[r2SCAN] NaCuZrSe3 in Pnma: net spin moment = 0.00 Bohr magnetons per atom
[r2SCAN] orthorhombic CoTe2: net spin moment = 0.33 Bohr magnetons per atom
[r2SCAN] MgIrO4 in P2/c: net spin moment = 0.00 Bohr magnetons per atom
[r2SCAN] CrNb3S6 in P6322: net spin moment = 0.30 Bohr magnetons per atom; vs experiment: saturation moment per atom 0.27 μB (magnetometry)